{"formula": "CuRu4Sr2Sb3", "sg": "P-4m2", "xc": "SevenNet-l3i5 (machine-learned potential)", "formation enthalpy [eV/atom]": -0.26}
{"formula": "Nb3V3Ge2Si", "sg": "P-62m", "xc": "LDA", "remark": "doubtful", "formation enthalpy [eV/atom]": -0.50}
{"formula": "beta-FeSi2", "case": "(100) biaxial strain, ε = +3%", "xc": "TASK", "calculated smallest direct gap [eV]": 1.147, "observed": "unstrained FeSi2 (Cmce): smallest direct gap = 0.83 eV"}
{"formula": "Sr2TeI2", "sg": "P-3m1", "xc": "DD-r2SCANH", "lowest photon energy hν with α ≥ 10 μm⁻¹ [eV]": 4.956, "optical reflectivity at a wavelength of 589 nm [%]": 10.96, "n at 589 nm": 1.990, "extinction coefficient κ (λ = 589 nm)": 0.000, "n at 193 nm": 2.454, "extinction coefficient κ (λ = 193 nm)": 0.720}
{"formula": "MgSiCl6", "sg": "R-3", "xc": "PBEsol", "volume per atom [Å³ per atom]": 20.7}
{"formula": "Bi2InAu2Ag", "sg": "P-4m2", "xc": "SevenNet-0 (machine-learned potential)", "softest optical mode frequency at q = 0 (negative if unstable) [cm-1]": 22.67}
{"formula": "Sn2NbS6", "sg": "C2/m", "case": "-3% strain applied along the [001] axis", "xc": "SOGGA", "DOS within ~0.2 eV of E_F [states/eV per atom]": 0.232}
{"formula": "PtCr2WC", "sg": "P4/mmm", "case": "with the lattice vectors of WCr2PtN", "xc": "r²SCAN", "bulk modulus B_0 [GPa]": 235}
{"formula": "W3Ge", "sg": "Pm-3n", "xc": "PET-OMAD-S (machine-learned potential)", "polycrystalline longitudinal sound velocity [km s⁻¹]": 4.872, "shear sound speed (polycrystalline) [km s⁻¹]": 2.570, "Debye temperature from elastic wave velocities [K]": 345.7}
{"formula": "In2GeS", "sg": "Pmn21", "xc": "r²SCAN", "a-axis length [Å]": 4.413, "b-axis length [Å]": 8.603, "c-axis length [Å]": 5.890, "crystallographic density D_x [g/cm³]": 4.966, "average nearest-neighbor distance ⟨d_NN⟩ [Å]": 2.594, "smallest first-neighbour distance of sulfur [Å]": 2.613}
{"formula": "BiRuCeO", "sg": "P4/nmm", "xc": "MS1", "DOS within ~0.2 eV of E_F [states/eV per atom]": 0.718, "spin polarisation of the electronic states near the Fermi level [%]": 44.68, "largest local magnetic moment (spin contribution) [μ_B]": 0.856}
{"formula": "Al4Co5Fe", "sg": "P4/mmm", "case": "at 5 GPa", "xc": "PBEsol", "remark": "doubtful", "n at 589 nm": 2.808, "extinction coefficient κ (λ = 589 nm)": 3.358}
{"formula": "CaRhCoP2", "sg": "I-4m2", "case": "+1.5% biaxial strain in the (100) plane", "xc": "r²SCAN", "DOS within ~0.2 eV of E_F [states/eV per atom]": 0.467, "spin polarisation of the electronic states near the Fermi level [%]": 28.89, "largest local magnetic moment (spin contribution) [μ_B]": 1.000}
{"formula": "NiAs-type AlP", "xc": "HSE06", "DOS within ~0.2 eV of E_F [states/eV per atom]": 0.089}
{"formula": "Pb2CoPO6", "sg": "Fm-3m", "xc": "PBEsol", "remark": "without LO-TO splitting", "highest optical phonon frequency at Γ [cm-1]": 713}
{"formula": "V3SrO8", "sg": "P21/m", "xc": "r²SCAN", "remark": "doubtful", "hole eff. mass (directional harmonic avg.) [mₑ]": 1.956}
{"formula": "Al2Mn3Ge", "sg": "Cmmm", "xc": "PBEsol", "DOS within ~0.2 eV of E_F [states/eV per atom]": 0.564, "spin polarisation of the electronic states near the Fermi level [%]": -43.46, "largest local magnetic moment (spin contribution) [μ_B]": 2.214, "E_MAE (easy axis > 0) [meV per atom]": -0.094, "K_u [MJ/m³]": -1.187, "local orbital moment on the most magnetic species [μ_B]": 0.026}
{"formula": "AgSnBi2Te4", "sg": "P2/m", "xc": "HSE06", "remark": "doubtful: it includes the strain energy of another functional's geometry", "formation enthalpy [eV/atom]": -0.16}
{"formula": "CuP2MoSe6", "sg": "C2", "xc": "r2SCAN+rVV10", "formation enthalpy [eV/atom]": -0.22}
{"formula": "Mg2GeO4", "sg": "P-3m1", "xc": "SevenNet-l3i5+D3(BJ) (machine-learned potential)", "Hill-averaged shear modulus G_H [GPa]": 64.74, "VRH Young's modulus [GPa]": 163.7, "C11 [GPa]": 176.2, "C12 [GPa]": 70.97, "C13 [GPa]": 63.26, "C33 [GPa]": 326.0, "observed": "Mg2GeO4 (spinel, Fd-3m): shear modulus = 110 GPa (single crystal, 298 K)"}
{"formula": "Cs3NaTe4", "sg": "Immm", "case": "+0.8% uniaxial strain along [001]", "xc": "HSE06", "calculated band gap [eV]": 1.07}
{"formula": "Bi2CuAgBa", "sg": "P4/nmm", "case": "with the lattice vectors of BaAgCuSb2", "xc": "r2SCAN+rVV10+SOC", "DOS within ~0.2 eV of E_F [states/eV per atom]": 0.300}
{"formula": "TaZrHfSe6", "sg": "P3m1", "xc": "v2-sregTM", "DOS within ~0.2 eV of E_F [states/eV per atom]": 0.320}
{"formula": "Sn2Fe", "sg": "Fddd", "case": "ferromagnetic", "xc": "LDA", "DOS within ~0.4 eV of E_F [states/eV per atom]": 0.794, "spin polarisation of the electronic states near the Fermi level [%]": -29.02, "largest local magnetic moment (spin contribution) [μ_B]": 1.683, "observed": "Sn2Fe (I4/mcm): ordered moment = 1.7 μB (for Fe, 5 K, magnetic structure in MAGNDATA)"}
{"formula": "Rb2AsSnH", "sg": "P21/m", "xc": "r²SCAN", "Hill-averaged shear modulus G_H [GPa]": 8.46, "VRH Young's modulus [GPa]": 22.12, "Hill-averaged Poisson ratio": 0.307, "polycrystalline longitudinal sound velocity [km s⁻¹]": 2.825, "shear sound speed (polycrystalline) [km s⁻¹]": 1.489}
{"formula": "TiTe3", "sg": "P21/m", "xc": "r2SCAN+rVV10", "remark": "doubtful: it includes the strain energy of another functional's geometry", "formation enthalpy [eV/atom]": -0.58}
{"formula": "ordered Sn0.8Ge0.2Te", "sg": "I4/mmm", "case": "-1.5% strain applied along the [001] axis", "xc": "PET-OMAD-S (machine-learned potential)", "volume per atom [Å³ per atom]": 29.5}
{"formula": "AuCu3-type Sn3U", "xc": "HSE12s", "remark": "not the ground state; doubtful", "spin polarisation of the electronic states near the Fermi level [%]": 10.52, "largest local magnetic moment (spin contribution) [μ_B]": 2.692}
{"formula": "SbAs3Se2Te4", "sg": "Pm", "xc": "BEEF-vdW", "lowest photon energy hν with α ≥ 10 μm⁻¹ [eV]": 0.982, "optical reflectivity at a wavelength of 589 nm [%]": 66.97, "n at 589 nm": 5.019, "n at 193 nm": 1.120, "extinction coefficient κ (λ = 193 nm)": 1.133}
{"formula": "half-Heusler SnNiHf", "sg": "F-43m", "xc": "SevenNet-0 (machine-learned potential)", "bulk modulus B_0 [GPa]": 126}
{"formula": "CuSc6TeSe", "sg": "P-6", "xc": "r²SCAN", "a-axis length [Å]": 7.641, "c-axis length [Å]": 3.719, "crystallographic density D_x [g/cm³]": 4.767, "average nearest-neighbor distance ⟨d_NN⟩ [Å]": 2.803}
{"formula": "NiBa2O4", "sg": "Fd-3m", "xc": "PBEsol", "remark": "doubtful", "formation enthalpy [eV/atom]": -1.43}